Within r2SCAN+rVV10, tetragonal Zn13La2Ba2 (space group I4/mmm, no. 139) is found to have a density of 6.33 g/cm³, a decomposition energy (negative if stable) of 36 meV/atom, an atomisation energy per atom of 2.32 eV/atom and a density of states at the Fermi level of 0.65 per eV per atom.

monoclinic GdH9C6O9 (space group P2_1, no. 4) was studied in an estimate of Ce³⁺'s light (PBEsol ΔSCF and a learned potential's force constants, scaled to measurement), where its estimated Ce³⁺ 5d→4f emission energy equals 3.53 eV.

The (110) surface of cubic Au3Cu4CaO12 (space group Im-3, no. 204) was studied in PET-MAD, on structures that it relaxed and DFT didn't (remark: on the first side of (110), O next to Au, H to O), where its energy barrier for H2O(ads) dissociation from a machine learning force field (MLFF), with structures optimised by the same model equals 0.03 eV, its transition-state energy for H2O dissociation (MLIP energies and geometries) equals -0.99 eV and its co-adsorption energy of neighbouring H2O fragments from a machine-learning interatomic potential at its own optimised geometries equals -1.03 eV.

Within HSE, rhombohedral MgRb3CsI6 (space group R-3c, no. 167) is found to have a calculated Eg (direct) of 4.40 eV.